DFT results

C4H3IN2 [Pnma] by PET-MAD-S 1.6+D3(BJ) (machine-learned potential) → bulk modulus 12 GPa
TeSeO$_4$ [#59] by rev-vdW-DF2 → lattice constant a 6.781 Å, lattice constant b 6.878 Å, lattice constant c 3.977 Å, density 4.844 g/cm³, mean distance to the nearest neighbour 1.822 Å [lab value: TeSeO4 (Cc): density = 4.927 g/cm³ (X-ray diffraction)]
CoNi3Pd2 [P3m1], on the lattice of CoNi3Cu2 by r2SCAN → net moment 0.73 μB per atom
Ba2LaNbO6 [C2/m], +3% uniaxial strain along [010], other dimensions held by HSE06 → mean distance to the nearest neighbour 2.183 Å, shortest distance from Nb to its first shell of neighbours 1.994 Å, longest distance from Nb to its first shell of neighbours 2.013 Å
Nb$_3$Mo$_2$Al [#123] by LDA → density of states within about 0.2 eV of the Fermi level 0.617 states/eV per atom
Nb$_3$W$_6$Ta$_2$Mo [#71], at p = 1.5 GPa by HSE06 → density of states within about 0.4 eV of the Fermi level 0.503 states/eV per atom
CuAlO$_2$ [#160] by rigid-ion Morse (force field) → lowest optical phonon at the zone centre (negative if imaginary) 120.8 cm⁻¹
Zn$_3$TlInSe$_6$ [#146] by HSE06 → energy of formation -0.66 eV per atom
MgLa$_3$Ru [#221] by r²SCAN+rVV10 → volume 33.5 Å³ per atom
Ca$_2$CuO$_3$ [#71], at p = 10 GPa by PBEsol+DMFT (remark: doubtful: the run may have ended in a false, metastable or unconverged electronic or spin state) → largest lasting moment of a d shell in the paramagnet 0.356 μB, largest instantaneous moment of a d shell 0.830 μB, mass enhancement of the quasiparticles 3.125
Lu$_3$TlC [#221] by PET-OMat-S (machine-learned potential) → longitudinal speed of sound in a polycrystal 4.078 km/s, transverse speed of sound in a polycrystal 2.611 km/s, elastic Debye temperature 305.5 K
ordered Cd$_{0.6}$Zn$_{0.4}$Te [#8], under biaxial strain of +0.8% in the (100) plane by HSE06 (remark: doubtful: the k-mesh, or the interpolation on it, may be too coarse) → computed band gap 1.66 eV [lab value: Cd0.6Zn0.4Te (alloy, F-43m): band gap = 1.84 eV (film, 4.5 K, exciton photoluminescence plus binding energy)]
NbNi [#123], cell parameters taken from NbPd by AM05 → net moment 0.00 μB per atom
HfPt$_2$Se$_3$Te$_3$ [#156] by rVV10 (remark: without LO-TO splitting) → top optical phonon 205 cm⁻¹
Sn$_2$HfS$_6$, nanosheet by r2SCAN → mean distance to the nearest neighbour 2.559 Å, height between the outermost atoms 2.925 Å, lattice constant a 3.658 Å, lattice constant b 19.15 Å, mean distance from the Hf site to its 6 nearest neighbours 2.563 Å
SiI$_3$At [#31] by HSE06+D3 → mean electron mass 1.70 electron masses
CoAg2Al2 [Imm2] by PET-OMat-S (machine-learned potential) → shear modulus (Hill average) 30.82 GPa, Young's modulus (Hill average) 83.69 GPa, Poisson's ratio (Hill average) 0.358, longitudinal speed of sound in a polycrystal 4.418 km/s, transverse speed of sound in a polycrystal 2.080 km/s, elastic Debye temperature 280.6 K
LiCrSe$_2$ [#166] by WC → largest spin moment on one atom 2.781 μB, hole mass (harmonic mean over directions) 1.879 m_e
CaNiN [#123], uniaxially strained by -0.8% along [001] by r2SCAN → volume 14.8 Å³ per atom [lab value: unstrained CaNiN (P42/mmc): volume = 14.98 Å³/atom (diffraction)]
Zr$_2$InGe [#123] by PBEsol → volume 19.8 Å³ per atom
UPdGe [#189] by HSE06 → density of states within about 0.2 eV of the Fermi level 0.515 states/eV per atom, spin polarisation near the Fermi level 37.74 %, largest spin moment on one atom 2.341 μB
SrZrO$_3$ [#63], at p = 2.5 GPa by r2SCAN → lattice constant a 8.137 Å, lattice constant b 8.241 Å, lattice constant c 8.205 Å, density 5.476 g/cm³, mean distance to the nearest neighbour 2.187 Å, shortest distance from Zr to its first shell of neighbours 2.087 Å [lab value: SrZrO3 (Pnma) at ambient pressure: density = 5.48 g/cm³]
Cd$_6$ZnS$_2$Se$_5$ [#160], under biaxial strain of -3.6% in the (0001) plane by r2SCAN → hole mass (harmonic mean over directions) 0.312 m_e, energy relative to the unstrained cell 21.54 meV/atom, mean in-plane stress, positive in tension -3.478 GPa
In$_2$AlP$_3$ [#139] by PBEsol → density of states within about 0.2 eV of the Fermi level 0.454 states/eV per atom
NiCuAl$_4$ [#156], under biaxial strain of -1% in the (10$\bar{1}$0) plane by EAM (force field) → energy relative to the unstrained cell 1.228 meV/atom, mean in-plane stress, positive in tension -1.312 GPa
Ag$_2$InSbSe$_4$ [#119], under biaxial strain of -1% in the (001) plane by HSE06 → computed band gap 0.00 eV
Ca4SbBr5 [C2/m] by r2SCAN → energy of formation -2.14 eV per atom
Ti$_4$MoGeSi$_2$ [#65] by HSE06 → density of states within about 0.4 eV of the Fermi level 0.539 states/eV per atom
RbCoGaF$_6$ [#163] by MACE-MPA-0 (machine-learned potential) → volume 17.3 Å³ per atom
fluorite-type PtSn2 [Fm-3m] by MS1 → volume 22.2 Å³ per atom [lab value: volume = 22.25 Å³/atom (diffraction)]
Ag$_2$CoSnS$_4$ [#82] by r²SCAN+rVV10 → largest spin moment on one atom 2.349 μB
C$_7$H$_5$Br$_2$NO$_2$ [#2] by r²SCAN+D3(BJ) → volume 12.0 Å³ per atom [lab value: volume = 12.35 Å³/atom (293 K, diffraction)]